Simulation summary

Within HSE06, RhCoTa10 in I4/mmm, No. 139 is found to have a computed band gap of 0.0 eV. Within HSE06, ZnBeSe2 in P-4m2, No. 115 is found to have a computed band gap of 3.5 eV. Hg3Cd2STe4 in Cm, No. 8 was studied in SG4, where its computed band gap equals 0.0 eV. Au2ScLaO6 in P2/m, No. 10 was studied in rMS-RPBEl, where its computed band gap equals 0.0 eV. In3ZnY2 in Cm, No. 8 (on the lattice of Ca2ZnIn3) was studied in HSE06, where its computed band gap equals 0.0 eV. Ni2YP2 in P-3m1, No. 164 (on the lattice of ScNi2P2) was studied in M06-SX, where its computed band gap equals 0.0 eV. Within LDA, ordered PbS0.2Te0.8 in R3m, No. 160 (remark: doubtful: the gap is so narrow that the bands may be crossed or inverted) is found to have a computed band gap of 0.1 eV. GaZn2V in P4/mmm, No. 123 was studied in vdW-DF2, where its computed band gap equals 0.0 eV. Experiment gives AlP (phase not stated) a band gap of 2.45 eV (approximate). Within SCAN+rVV10, aluminum monophosphide (AlP) in P4_2/mnm, No. 136 is found to have a computed band gap of 2.1 eV. Bi4Sr3BaCs4 in I-42m, No. 121 (+1.6% biaxial strain in the (001) plane) was studied in HSE06, where its computed band gap equals 1.1 eV. As measured, unstrained SnS (orthorhombic (GeS-type, Pnma)) has a band gap of 1.16 eV (single crystal, 20 K, x-polarised optical absorption). alpha-stannous sulfide in Pnma, No. 62 (+2% biaxial strain in the (100) plane, other dimensions held) was studied in HSEsol, where its computed band gap equals 1.7 eV. SrBaFr2F6 in Fm-3m, No. 225 (+2% biaxial strain in the (111) plane, other dimensions held) was studied in HSE06, where its computed band gap equals 7.3 eV. GaBr2I in P-1, No. 2 (at 2 GPa) was studied in DD-r²SCANH, where its computed band gap equals 4.6 eV. TlTeS in P1, No. 1 was studied in MS1, where its computed band gap equals 1.2 eV. Within LDA, Pd2Ta in Immm, No. 71 (+1.2% biaxial strain in the (001) plane) is found to have a computed band gap of 0.0 eV. Ga3NP2 in P6_3mc, No. 186 was studied in HSE06, where its computed band gap equals 0.0 eV.